Computed values

In6S7 (space group #11) | revPBE+D3 | volume 22.4 Å³/atom; vs measured: volume 22.86 Å³/atom (diffraction)